Crystal; Symmetry; System; experiment; Functional; Remark; Result
Sb3Cl14Br; I4/m; keeping the P3Cl14Br lattice; -; r2SCAN; doubtful; hole eff. mass (directional harmonic avg.) 6.710 mₑ
C2I4O2Pt2; C2/c; at 1 GPa; -; rev-vdW-DF2; doubtful; hole eff. mass (directional harmonic avg.) 1.747 mₑ
MgCdZnHgTe4; Pmm2; -; -; r2SCAN; -; "hole eff. mass (directional harmonic avg.) 0.250 mₑ; G_VRH 15.88 GPa; VRH Young's modulus 42.28 GPa; Poisson's ratio (Hill) 0.331; longitudinal acoustic velocity (polycrystalline average) 3.314 km/s"
Ca2TiO3F2; P4/nmm; -; -; r2SCAN; -; hole eff. mass (directional harmonic avg.) 1.413 mₑ
C16H8F6O6S2; P-1; -; -; HSE06+D3; doubtful; hole eff. mass (directional harmonic avg.) 3.349 mₑ
Tl2PbBr4; C2/m; -2.4% [100] uniaxial strain; -; mBEEF; -; hole eff. mass (directional harmonic avg.) 0.567 mₑ
brookite TiO2; Pbca; +6.75% shear strain between [010] and [001]; unstrained TiO2 (anatase, I41/amd): hole mass 0.8 m_e (298 K); r2SCAN; -; "hole eff. mass (directional harmonic avg.) 1.677 mₑ; elastic strain energy 14.86 meV/atom; shear stress 6.405 GPa"
Ba2MnP2O8; C2/m; +1.6% biaxial strain in the (001) plane; -; r2SCAN; doubtful; hole eff. mass (directional harmonic avg.) 1.928 mₑ
thiourea (CH4N2S) phase VI; Pnma; at 6 GPa; -; rVV10; -; hole eff. mass (directional harmonic avg.) 1.498 mₑ
Sr2CuAuO4; C2/m; -; -; MS-PBEl; doubtful; hole eff. mass (directional harmonic avg.) 2.095 mₑ
wolframite-type MgWO4; -; +0.5% biaxial strain parallel to (001); -; LDA; doubtful; hole eff. mass (directional harmonic avg.) 3.747 mₑ
BaPrAlO4; I4mm; -; -; r2SCAN; doubtful: the cell isn't fully relaxed; "hole eff. mass (directional harmonic avg.) 8.681 mₑ; maximum local spin moment 1.839 μ_B"
Al5Sb3Se3; Pmm2; +0.8% uniaxial strain along [010]; -; PBEsol; -; "hole eff. mass (directional harmonic avg.) 0.261 mₑ; elastic strain energy 0.357 meV/atom; applied uniaxial stress (σ > 0 for tension) 0.534 GPa"
InIrF6; R-3; -; -; LDA; doubtful; hole eff. mass (directional harmonic avg.) 7.518 mₑ
Cs3KRb2O6; Imm2; -; -; r2SCAN+D4; -; hole eff. mass (directional harmonic avg.) 2.208 mₑ
Sr2Al2O5; Immm; -; -; PBEsol; doubtful; hole eff. mass (directional harmonic avg.) 1.657 mₑ
RbZnP; P-6m2; -; -; BEEF-vdW; -; "hole eff. mass (directional harmonic avg.) 0.231 mₑ; G_VRH 23.50 GPa; VRH Young's modulus 57.05 GPa; C11 94.77 GPa; C12 24.75 GPa"
RbAlS2; Immm; -; -; LDA; -; hole eff. mass (directional harmonic avg.) 1.015 mₑ
Pb2Hf2ZrO8; C2/m; -; -; r2SCAN; -; "hole eff. mass (directional harmonic avg.) 0.773 mₑ; median photon energy of the optical transitions 7.483 eV"
La2YAlO6; I4/m; -; -; PBEsol; doubtful; hole eff. mass (directional harmonic avg.) 2.015 mₑ
Li3Y3Pd2PtSi3; Imm2; -; -; GAM; doubtful: the gap is so narrow that the bands may be inverted; hole eff. mass (directional harmonic avg.) 0.239 mₑ
Al5As3Se3; Pmm2; -; -; r2SCAN; -; hole eff. mass (directional harmonic avg.) 0.985 mₑ
CdAl2Te4; P-42m; -; -; mBEEF; doubtful; hole eff. mass (directional harmonic avg.) 0.699 mₑ
LiNbO2; P63/mmc; -1.2% uniaxial strain along [11-20]; -; r2SCAN; -; "hole eff. mass (directional harmonic avg.) 0.675 mₑ; elastic strain energy 1.933 meV/atom; applied uniaxial stress (σ > 0 for tension) -5.167 GPa"
AuAl3In2Se8; P-4; -; -; HLE16; -; "hole eff. mass (directional harmonic avg.) 1.309 mₑ; median photon energy of the optical transitions 5.753 eV"
C5FeO5; C2/c; at 6 GPa; -; r2SCAN+D3(BJ); doubtful; hole eff. mass (directional harmonic avg.) 5.464 mₑ
LaScAl2O6; Imm2; -1.6% biaxial strain parallel to (001); -; vdW-DF; -; hole eff. mass (directional harmonic avg.) 1.078 mₑ
Y3Ga3In2N8; P2/m; -; -; r2SCAN; doubtful; hole eff. mass (directional harmonic avg.) 0.949 mₑ
Li3Ba2SrAsSb2; Amm2; -; -; r2SCAN; -; hole eff. mass (directional harmonic avg.) 0.296 mₑ
K2MnS2; Ibam; -1.5% uniaxial strain along [100]; unstrained K2MnS2 (orthorhombic K2MnS2 type, Ibam): ordered moment 2.279 μB (single crystal, for Mn, 4 K, single-crystal neutron diffraction); PBEsol; -; "hole eff. mass (directional harmonic avg.) 0.974 mₑ; maximum local spin moment 4.056 μ_B; elastic strain energy 0.538 meV/atom; applied uniaxial stress (σ > 0 for tension) -0.348 GPa"
BaBi2O4; Cmcm; -; -; PBEsol; -; hole eff. mass (directional harmonic avg.) 1.257 mₑ
Cd5ZnS3Se3; P3m1; -1.5% biaxial strain parallel to (10-10); -; AM05; -; hole eff. mass (directional harmonic avg.) 0.290 mₑ